Calculated properties

GaAl2P3 (I-4m2), at 0.5 GPa by GFN1-xTB (tight binding) -> atomic volume 22 Å³/atom
NbB2 (Pmmn, #59) by MACE-MPA-0 (machine-learned potential) -> atomic volume 10 Å³/atom
BaNi2Si (Pmmn, #59) by r2SCAN+rVV10 -> atomic volume 19 Å³/atom
GaY2BP4 (Pm, #6) by PET-OMat-S (machine-learned potential) -> atomic volume 20 Å³/atom
Sc2CoAg (P4/mmm), at 1.5 GPa by DFT-LDA -> atomic volume 16 Å³/atom
PdAuSn4 (P4/mmm, #123) by HISS -> atomic volume 24 Å³/atom
Ca2Rh (I4/mmm) by DFT-LDA -> atomic volume 25 Å³/atom
La3CuAl3Si2 (P-62m, #189) by DFT (r2SCAN) -> atomic volume 22 Å³/atom
Au (Fm-3m), +3% uniaxial strain along [110] by DFT (r2SCAN) -> atomic volume 18 Å³/atom; vs experiment: unstrained Au (Fm-3m): volume 16.96 Å³/atom (diffraction)
Ag2MgSiS3Se (Cm, #8) by DFT-LDA -> atomic volume 21 Å³/atom
TaSi3CGe3 (Pmm2) by DFT (PBEsol) -> atomic volume 19 Å³/atom
TeSe2 (C2/m), +2% uniaxial strain along [001] by HSE06+D3(BJ) -> atomic volume 26 Å³/atom